Computed values

crystal; space group; system; method; result; experiment
V3CP; Cmcm; +1% (001) biaxial strain, out-of-plane dimension fixed; DFT (PBEsol); "electronic density of states near the Fermi level (within about 0.2 eV) 0.754 states/eV per atom; energy relative to the unstrained structure 3.083 meV/atom; mean in-plane normal stress in the tension-positive convention 4.820 GPa"; -
HfFeRhAl; F-43m; -; RPA@r²SCAN; formation energy -0.7 eV/atom; -
Mn2FeNi2CoAl2; P-4m2; -; DFT (r2SCAN); formation energy -0.4 eV/atom; -
Ti3Pd2Ni2P4; Pm; -; DFT (r2SCAN); mean first-shell distance ⟨R⟩ for the Ti site 2.819 Å; -
Au2HgSiSTe3; Cm; -; hybrid DFT (HSE06); calculated energy band gap 0.8 eV; -
Fe3Se3S; R-3m; -; SevenNet-0 (machine-learned potential); average volume per atom 17 Å^3/atom; -
VAu2; Cmcm; -4.5% uniaxial strain along [100], other dimensions held; DFT (PBEsol); "electronic density of states near the Fermi level (within about 0.4 eV) 0.929 states/eV per atom; maximum spin magnetic moment on a single atom 1.724 Bohr magnetons; energy relative to the unstrained structure 30.35 meV/atom; longitudinal stress in uniaxial tension (+) or compression (−) -15.88 GPa"; -
Ba2MnMoO6; P4/mmm; -; DFT (r2SCAN); calculated energy band gap 0.0 eV; -
TaNb10; C2/m; at 5 GPa; mTASK; electronic density of states near the Fermi level (within about 0.4 eV) 1.245 states/eV per atom; -
Rb2PdH6; Fm-3m; -; DFT (r2SCAN); formation energy -0.3 eV/atom; -
MgB2GeN4; I-42m; -; hybrid DFT (HSE06); average volume per atom 8 Å^3/atom; -
tI16-B2CO; -; -; hybrid DFT (HSE06); formation energy -0.9 eV/atom; -
Ba2YLuAu2Te6; C2/m; -; DFT (PBEsol); "crystallographic density D_x 7.755 g/cm³; mean nearest-neighbor separation 2.912 Å; a-axis length 14.73 Å; lattice parameter b 4.394 Å; lattice parameter c 11.23 Å; β (conventional cell) 90.87 deg"; -
CaSn2S3; P-3m1; -; WC; calculated direct gap E_g,dir 0.466 eV; -
La8Pd2Se2S3O; C2/m; external pressure of 3 GPa; DFT (r2SCAN); average volume per atom 25 Å^3/atom; -
Fe5PtPdNi; Amm2; -; DFT (PBEsol); "electronic density of states near the Fermi level (within about 0.4 eV) 1.012 states/eV per atom; spin polarization ratio near the Fermi energy -35.96 %; maximum spin magnetic moment on a single atom 2.668 Bohr magnetons"; -
SnGeSTe; Pm; -1.5% uniaxial strain parallel to [010]; TPSS; effective mass of electrons 0.29 m_0; -
PbMn2N3; Cmcm; -; PET-OMat-S (machine-learned potential); average volume per atom 14 Å^3/atom; -
rhombohedral Lu6MoO12; R-3; -; DFT (PBEsol); average volume per atom 13 Å^3/atom; -
pyrochlore Bi2Ir2O7; -; -; AM05; electronic density of states near the Fermi level (within about 0.4 eV) 0.344 states/eV per atom; -
chalcopyrite AgGaSe2; -; external pressure of 2 GPa; hybrid DFT (HSE06); calculated energy band gap 1.5 eV; AgGaSe2 (chalcopyrite, I-42d) at ambient pressure: band gap 1.83 eV (300 K)
layered hexagonal MgMoN2; -; +1% uniaxial strain parallel to [11-20]; DFT (PBEsol); effective mass of electrons 0.59 m_0; -
Sr2SnO4; P21/c; +0.8% uniaxial strain along [010]; optB88-vdW; calculated energy band gap 2.5 eV; unstrained Sr2SnO4 (Cmce): optical gap 4.6 eV (roughly, at an unstated temperature, by optical absorption)
HfSnPt2Se8; C2/m; -; hybrid DFT (HSE06); calculated energy band gap 0.0 eV; -